Simulation summary

1. BaZnGa (space group Imm2): PBEsol electronic density of states near the Fermi level (within about 0.2 eV) 0.627 states/eV per atom, modulus of rigidity (Hill average) 17.71 GPa, E$_{Hill}$ 44.79 GPa, directionally averaged bare plasma frequency 3.071 eV, ρ × λ (directional average) 22.23 10⁻¹⁶ Ω m², Voigt-Reuss-Hill Poisson ratio ν$_{VRH}$ 0.264
2. LuWO4 (space group Cmmm): r2SCAN electronic density of states near the Fermi level (within about 0.2 eV) 0.421 states/eV per atom, modulus of rigidity (Hill average) 84.21 GPa, E$_{Hill}$ 222.4 GPa, Voigt-Reuss-Hill Poisson ratio ν$_{VRH}$ 0.321, polycrystalline longitudinal sound velocity 5.844 km s⁻¹, isotropic aggregate V$_S$ 3.002 km s⁻¹
3. ZrHf$_2$N (space group Cmmm), +1.2% uniaxial strain along [010]: PBEsol electronic density of states near the Fermi level (within about 0.2 eV) 0.456 states/eV per atom, average Fermi velocity 3.849 10⁵ m/s, strain energy 1.491 meV atom⁻¹, axial stress under uniaxial loading (tensile positive) 2.351 GPa
4. IrMn$_2$B$_2$ (space group Cmmm): r2SCAN+rVV10 electronic density of states near the Fermi level (within about 0.2 eV) 0.404 states/eV per atom, spin polarization P close to the Fermi level 24.96 %, largest local spin magnetic moment μ$_{spin}$ 3.038 Bohr magnetons
5. Al$_6$RhBa (space group P4/mmm): BLYP electronic density of states near the Fermi level (within about 0.2 eV) 0.388 states/eV per atom
6. TaW2Mo5 (space group I4/mmm): LAK electronic density of states near the Fermi level (within about 0.2 eV) 0.428 states/eV per atom
7. Pd$_6$WMg (space group P4/mmm): LAK electronic density of states near the Fermi level (within about 0.2 eV) 0.330 states/eV per atom
8. La$_2$Mg$_3$Ba (space group P4/mmm): HSE06 electronic density of states near the Fermi level (within about 0.2 eV) 0.828 states/eV per atom
9. In$_2$GaAsBi$_2$ (space group Cm): PBEsol+D3(BJ) electronic density of states near the Fermi level (within about 0.2 eV) 0.409 states/eV per atom
10. AlAg$_5$ (space group P4/mmm), +1.5% uniaxial strain along [100]: vdW-DF-C09 electronic density of states near the Fermi level (within about 0.2 eV) 0.272 states/eV per atom, strain energy 0.349 meV atom⁻¹, axial stress under uniaxial loading (tensile positive) 0.555 GPa
11. Os$_2$LaSi$_2$ (space group I4/mmm): PBEsol+SOC electronic density of states near the Fermi level (within about 0.2 eV) 0.508 states/eV per atom
12. MnScAsO (space group P4/nmm), +0.5% biaxial strain in the (001) plane: r2SCAN+rVV10 electronic density of states near the Fermi level (within about 0.2 eV) 0.491 states/eV per atom, spin polarization P close to the Fermi level 23.06 %, largest local spin magnetic moment μ$_{spin}$ 3.398 Bohr magnetons, strain energy 0.342 meV atom⁻¹, average in-plane stress (σ$_{xx}$ + σ$_{yy}$)/2 (tensile > 0) 0.812 GPa
13. GaIn$_2$Zr (space group P4/mmm): LDA electronic density of states near the Fermi level (within about 0.2 eV) 0.403 states/eV per atom, average Fermi velocity 6.471 10⁵ m/s
14. Ba2Zn4AlGaSn2 (space group Amm2): PBEsol (remark: doubtful) electronic density of states near the Fermi level (within about 0.2 eV) 0.378 states/eV per atom
15. YLaSiSe (space group R3m): WC electronic density of states near the Fermi level (within about 0.2 eV) 0.294 states/eV per atom, average Fermi velocity 3.494 10⁵ m/s
16. Ru$_2$YSrSi$_2$ (space group P4mm): r2SCAN+SOC electronic density of states near the Fermi level (within about 0.2 eV) 0.617 states/eV per atom
17. AuNbTi (space group P4/nmm): SCAN electronic density of states near the Fermi level (within about 0.2 eV) 0.881 states/eV per atom
18. ordered Sn$_{0.5}$Ge$_{0.25}$Si$_{0.25}$ (space group Pmm2), at 2 GPa: LDA electronic density of states near the Fermi level (within about 0.2 eV) 0.066 states/eV per atom
19. Pd$_5$CaSi (space group P4/mmm): LDA (VWN) electronic density of states near the Fermi level (within about 0.2 eV) 0.337 states/eV per atom
20. ZrMg (space group P$\bar{3}$m1): TM electronic density of states near the Fermi level (within about 0.2 eV) 0.715 states/eV per atom
21. TaCo2Al (space group Fm-3m), -2.25% biaxial strain in the (001) plane, other dimensions held: r2SCAN+SOC electronic density of states near the Fermi level (within about 0.2 eV) 0.206 states/eV per atom, largest local spin magnetic moment μ$_{spin}$ 1.130 Bohr magnetons, maximum absolute local orbital moment 0.044 Bohr magnetons [expt.: unstrained TaCo2Al (Fm-3m): ordered moment = 0.75 μB (for Co)]
22. HfTiSb (space group I4mm): vdW-DF3-opt2 electronic density of states near the Fermi level (within about 0.2 eV) 1.027 states/eV per atom, average Fermi velocity 2.361 10⁵ m/s
23. SrMgCd5 (space group I-4m2): r2SCAN+D4 electronic density of states near the Fermi level (within about 0.2 eV) 0.292 states/eV per atom
24. Al$_5$W (space group R32), +2.4% uniaxial strain along [1-100]: OFR2 electronic density of states near the Fermi level (within about 0.2 eV) 0.257 states/eV per atom, strain energy 4.744 meV atom⁻¹, axial stress under uniaxial loading (tensile positive) 4.241 GPa